DFT results

| compound | space group | lab value | theory | mean atomic volume [Å³/atom] |
|---|---|---|---|---|
| Ir2PtAl4 | R-3m | - | HSEsol | 14.6 |
| Na$_{2}$MnSnI$_{6}$ | R3 | - | PBEsol | 35.9 |
| antiperovskite Lu$_{3}$AlC | Pm$\bar{3}$m | - | PBEsol | 20.5 |
| Sc$_{2}$Pd$_{2}$CuAu | Amm2 | - | PBEsol | 16.4 |
| ScIn$_{2}$AlN$_{4}$ | Amm2 | - | PBEsol | 13.8 |
| Ti2Sn | P63/mmc | volume 17.81 Å³/atom (diffraction) | LDA | 17.2 |
| LiCd$_{2}$GaS$_{4}$ | I$\bar{4}$2m | - | PBEsol | 22.2 |
| ScZrP2 | R-3m | - | MACE-MPA-0 (machine-learned potential) | 18.3 |